First-principles data

According to PET-OMat-S+D3(BJ) (machine-learned potential), PHF₂ (space group P2₁2₁2₁, orthorhombic) ((001) in-plane biaxial strain of -2.25%) has a volume of 12.4 A^3/atom. At the PBE+D3(BJ) level, Ge2SSe3 (space group P3m1) shows an electronic density of states near the Fermi level (within about 0.2 eV) of 0.214 states/eV per atom, a Hill shear modulus of 20.31 GPa, a Young's modulus E in the Hill approximation of 51.87 GPa, a c11 of 117.8 GPa, a c12 of 44.83 GPa and a c13 of 17.06 GPa. According to PBE+D3(BJ), beta-antimony telluride (space group C2/m, monoclinic) has a lattice parameter along the a axis of 15.16 Å, a b lattice parameter of 4.240 Å, a cell parameter along the c axis of 9.628 Å, a D_calc of 6.743 g/cm³, an average distance from each atom to its closest neighbor of 2.896 Å and a lattice angle β of the conventional cell of 94.64 °. Measurements on Sb2Te3 (tetradymite, R-3m) find a density of 6.44 g/cm³. At the GW (G0W0 from PBE) level, cubic cesium germanium bromide (space group Pm-3m, cubic) shows a calculated direct band gap of 1.237 eV. At the PBE level, xenotime-type scandium phosphate (uniaxial ε_[110] = +1.5%, ε⊥ = 0) (remark: doubtful) shows an average electron effective mass of 2.65 m0. At the r2SCAN level, Nb₂VN₃ (space group P-6m2, hexagonal) shows a lattice parameter along the a axis of 2.893 Å, a cell parameter along the c axis of 16.79 Å, a D_calc of 7.609 g/cm³, an average distance from each atom to its closest neighbor of 2.170 Å, a minimum distance from Nb to its nearest neighbors of 2.208 Å and a maximum first-shell bond length around niobium of 2.215 Å. According to PBEsol, ordered Hg₀.₅Zn₀.₅S₀.₅Se₀.₅ (space group R3m, rhombohedral) (uniaxial ε_[0001] = +2%, ε⊥ = 0) (remark: doubtful: the gap is so narrow that the bands may be crossed or inverted) has a calculated energy band gap of 0.10 eV. According to PBE+D3(BJ), BiSb3Te6 (space group R3m) (-0.5% biaxial strain in the (0001) plane) (remark: doubtful: the gap is so narrow that the bands may be crossed or inverted) has a calculated energy band gap of 0.02 eV. In the lab, unstrained BiSb3Te6 (alloy, R-3m) shows a band gap of 0.17 eV (FTIR absorption edge).